First-principles data

r2SCAN predicts that a Bi_Sb center (site 3 of 4) in La4Ni3Sb8 (space group P-4m2, tetragonal) (Bi doping level: 6.25%) (remark: doubtful: the cells may differ in a second way, such as a distortion that only some of them made, so their differences needn't come from the stated change) has a density of states within about 0.4 eV of the Fermi energy of 0.567 states/eV per atom.
PBEsol+DMFT predicts that the (001) face of HfFeGe (space group I4/mmm, tetragonal) (6.6-Å-thick slab) has a largest long-lived d-shell local moment in the paramagnetic state of 1.630 μB and a largest instantaneous d-electron local moment of 2.217 μB.
HSE06 predicts that a Si_P center in Sr3Ca3As4P2 (space group P-62m, hexagonal) (site fraction 1/6) (remark: doubtful) has a theoretical E_gap (HOMO-LUMO) of 0.131 eV and a total spin moment per cell of 1 μB.
LDA predicts that the (101) face of NiCuIn4 (space group P4/mmm, tetragonal) (7.1-Å-thick slab) has a work function of 4.34 eV.
HSE06 gives the (110) face of Hf2Ti3CN4 (space group I4mm, tetragonal) (4.4-Å-thick slab) (remark: doubtful) a density of states within about 0.2 eV of the Fermi energy of 0.290 states/eV per atom.
HSE12s predicts that a neutral As_Ga center (site 1 of 7) in Ga7P3As4 (space group R3m, rhombohedral) (42-atom host supercell) has a theoretical largest spacing between adjacent energy levels near the Fermi level of 0.659 eV and a theoretical E_gap (HOMO-LUMO) of 0.659 eV.
r2SCAN gives a Sb_Mo center (site 2 of 2) in TiMo2S6 (space group Cm, monoclinic) (site fraction 1/6) (remark: doubtful: it includes the strain energy of another functional's geometry) an energy of substitution of 4.09 eV.
PBEsol gives a neutral Ca_i center in BaCa3Al8 (space group Cm, monoclinic) (36-atom cell, chemical potentials of the pure elements) an energy of formation of 3.58 eV.
HISS predicts that the (010) face of NaO2Cl (space group C2/c, monoclinic) (12.9-Å-thick slab) has a VBM depth below vacuum of 6.03 eV.
PBEsol gives a Se_Ir center in iridium(IV) oxide (space group Pa-3, cubic) (site fraction 1/16) a density of states within about 0.4 eV of the Fermi energy of 0.567 states/eV per atom.
SevenNet-0 (machine-learned potential) gives cobalt(II) pyrovanadate (space group C2/m, monoclinic) a volume per atom of 12.5 Å^3/atom. Experiment gives Co2V2O7 (P21/c) a volume of 11.71 Å³/atom (diffraction).
MS-B86bl gives the (11-20) face of Ir3Ni (space group P-6m2, hexagonal) (8.1-Å-thick slab) a density of states within about 0.2 eV of the Fermi energy of 1.292 states/eV per atom.
BEEF-vdW gives the (100) face of CaRh2Al2 (space group P4/mbm, tetragonal) (11.1-Å-thick slab) a density of states within about 0.2 eV of the Fermi energy of 0.416 states/eV per atom.
EV93 predicts that an In_Hf center in pyrochlore gadolinium hafnate (site fraction 1/8) has a total spin moment per cell of 55 μB and a maximum atom-resolved spin moment of 6.750 μB.
PBEsol predicts that Al25Te2P27 (space group Imm2) (middle pair) has a theoretical E_gap (HOMO-LUMO) of 0.016 eV.
r2SCAN+rVV10 gives a neutral V_Nb center in NbCoGe (space group F-43m, cubic) (48-atom cell, chemical potentials of the pure elements) an energy of formation of 4.77 eV.
PBEsol gives As substituting for Se (3-fold site) in KCuZrSe3 (space group Cmcm) (1 in 18) an energy of substitution of 1.73 eV.
PET-OMat-S (machine-learned potential) gives a neutral Pd_Rh center (site 2 of 2) in Rh4PdAl5 (space group P4/mmm, tetragonal) (40-atom cell, chemical potentials of the pure elements) an energy of formation of 0.60 eV.
r2SCAN+SOC predicts that LaPt3Al2 (space group P6/mmm, hexagonal) has a density of states within about 0.4 eV of the Fermi energy of 0.353 states/eV per atom.
PBEsol gives the (010) face of Ga2Si2O7 (space group P21/c, monoclinic) (14.1-Å-thick slab) a theoretical VBM–CBM gap of 2.79 eV.
PBEsol predicts that Zr4Nb4BiSb3 (space group Amm2, orthorhombic) has a ΔH_f of -0.49 eV/atom.
PBEsol gives an Ag_Ru center in ruthenium monoboride (space group P-6m2, hexagonal) (site fraction 1/18) (remark: doubtful) an energy of substitution of 3.55 eV.
HSE03 predicts that cupric molybdate (space group Cmcm, orthorhombic) has an average electron effective mass of 3.35 m0.
r2SCAN gives Al2AsSb (space group Pmm2, orthorhombic) an a-axis length of 4.193 Å, a unit-cell edge length b of 12.63 Å and a unit-cell edge length c of 5.897 Å.
PBEsol predicts that a neutral V_Cr center in TiCrIr6 (space group P4/mmm, tetragonal) (32-atom host supercell) has a density of states within about 0.4 eV of the Fermi energy of 0.782 states/eV per atom, a total spin moment per cell of 0.000 μB and a maximum atom-resolved spin moment of 0.000 μB.
r2SCAN predicts that W4S6TeSe (space group Pm, monoclinic) (remark: doubtful) has an average electron effective mass of 0.68 m0.
HSE06 gives MgZnSiO4 (space group Pmc21, orthorhombic) a theoretical largest spacing between adjacent energy levels near the Fermi level of 5.484 eV and a theoretical E_gap (HOMO-LUMO) of 5.484 eV.
HSE06 predicts that Sb substituting for Te (next to 3 Cd and 1 Zn) in Cd3ZnSeTe3 (space group Pmm2) (1 in 12) has a theoretical largest spacing between adjacent energy levels near the Fermi level of 1.202 eV and a theoretical E_gap (HOMO-LUMO) of 0.000 eV.
HSE06 gives a (0001) film of Ru2Co5 (about 14 Å thick ({111} on the underlying cubic axes), with Cu for the outermost Ru) a density of states within about 0.2 eV of the Fermi energy of 0.307 states/eV per atom, a spin polarisation near the Fermi level of -27.53 % and a maximum atom-resolved spin moment of 2.049 μB.
r2SCAN predicts that a Mg_Cu center in L12 AuCu3 (space group Pm-3m, cubic) (site fraction 1/24) (remark: doubtful) has a density of states within about 0.4 eV of the Fermi energy of 0.291 states/eV per atom.
r2SCAN gives the (10-10) face of SrIrZn2 (space group P63/mmc, hexagonal) (7.4-Å-thick slab) (remark: doubtful) a density of states within about 0.2 eV of the Fermi energy of 0.345 states/eV per atom.
HSE06 predicts that a neutral Co vacancy in RuIr3Co3 (space group P63/m) (28-atom cell, from the pure elements) (remark: doubtful: it includes the strain energy of another functional's geometry) has an energy of formation of 1.20 eV.